First-principles data

Co2Ta in Fd-3m, cubic, under biaxial strain of +0.5% in the (111) plane; GGA-PBEsol; V/N 12.3 Å³ per atom [measured: unstrained Co2Ta (Fd-3m): volume = 12.59 Å³/atom (diffraction)]
CoRh in P-6m2, hexagonal, under biaxial strain of -2.4% in the (10-10) plane; vdW-DF; DOS near EF (about ±0.2 eV) 1.153 states/eV per atom; mean Fermi velocity ⟨vF⟩ 3.458 10⁵ m/s; near-EF spin polarization -21.46 %; highest spin moment of any atom 1.899 μ_B; strain energy per atom 19.12 meV/atom; mean in-plane stress σ∥ (positive = tensile) -9.533 GPa
AlGaInSb3 in Imm2, orthorhombic, uniaxial [001] strain of +1%, laterally clamped; GGA-PBEsol; lowest ω_opt(Γ) (< 0 if imaginary) 41.34 1/cm
NiPdW2 in Pmmm, orthorhombic; GGA-PBEsol; DOS near EF (about ±0.2 eV) 0.949 states/eV per atom; mean Fermi velocity ⟨vF⟩ 3.413 10⁵ m/s
Cs2FCl in R-3m, rhombohedral; GGA-PBEsol; B0 19 GPa
CuAu-I ordered In0.5Ga0.5As, uniaxial [110] strain of +3%, laterally clamped; GGA-PBE; strain energy per atom 5.862 meV/atom; σ (uniaxial, tension positive) 2.318 GPa
CdNi2Sm3 in Fd-3m, cubic; GGA-PBE; a-axis lattice constant 12.99 Å
Al2YLaO6 in R32, rhombohedral, under biaxial strain of +0.5% in the (0001) plane; HSE06@PBE; theoretical VBM–CBM gap 6.68 eV
SnZnS2 in P-6m2; WC; theoretical VBM–CBM gap 1.05 eV
NbSSe in P3m1, trigonal; r²SCAN+rVV10; ΔEf -1.13 eV/atom
ScSi2NbO8 in I-4m2, tetragonal, under biaxial strain of +3.6% in the (001) plane; GGA-PBE (remark: doubtful); electron band mass 2.43 m₀
AgInRbKCl6 in F-43m, cubic; r²SCAN; theoretical lowest direct band-gap energy E_dir 1.518 eV
Mo2WNbS8 in P3m1, trigonal, under biaxial strain of +2.25% in the (0001) plane; r²SCAN (remark: doubtful: the average over energy may be far from the value at the Fermi level itself, and can even change the other way); DOS near EF (about ±0.4 eV) 0.187 states/eV per atom
CoRhAsBi in P3m1; PET-OMat-S (machine-learned potential) (remark: without LO-TO splitting); maximum zone-center phonon frequency (no LO-TO splitting) 240 1/cm
ScYB2N4 in Cm, monoclinic; r²SCAN; ΔEf -1.08 eV/atom
Zn5MgO6 in R3, rhombohedral; GGA-PBEsol; V/N 11.9 Å³ per atom
Ni3Pt in C2/m, monoclinic, uniaxial [010] strain of +2%, laterally clamped; GGA-PBE; net magnetization 0.57 μB per atom [measured: unstrained Ni0.75Pt0.25 (alloy): saturation moment per atom = 0.44 μB]
tetragonal PdBi2, under biaxial strain of +2.4% in the (001) plane; PBE+D3(BJ) (remark: without LO-TO splitting); maximum zone-center phonon frequency (no LO-TO splitting) 102 1/cm
NbInBa4O8 in C2/m, monoclinic, under biaxial strain of +3% in the (100) plane, other dimensions fixed; r²SCAN; average distance from each atom to its closest neighbor 2.249 Å; shortest In–X distance (X in the first shell) 2.134 Å; distance from In to its farthest first-shell neighbor 2.319 Å
In2Au4Rb in I4/mcm, tetragonal, uniaxial strain ∥ [001]: +1.6%; r²SCAN; strain averaged over the two transverse directions -0.850 %
chalcopyrite cadmium silicon diarsenide; GGA-PBEsol; theoretical VBM–CBM gap 0.31 eV [measured: band gap = 1.55 eV (chalcopyrite, at Γ)]
HfSTe, sheet, +2.4% biaxial strain in its plane; LDA+SOC; theoretical VBM–CBM gap 0.00 eV
GaEuO3 in C2/m, monoclinic, uniaxial strain ∥ [100]: -1.6%; GGA-PBEsol; distance from Eu to its farthest first-shell neighbor 2.379 Å; strain averaged over the two transverse directions 0.574 %
In3Al2GaSe6, sheet, +2.25% uniaxial strain along a shortest lattice vector; GGA-PBE; average distance from each atom to its closest neighbor 2.577 Å; thickness excluding van der Waals radii 5.113 Å; shortest Se–X distance (X in the first shell) 2.498 Å; distance from Se to its farthest first-shell neighbor 2.671 Å; resulting in-plane strain in the transverse direction -0.525 %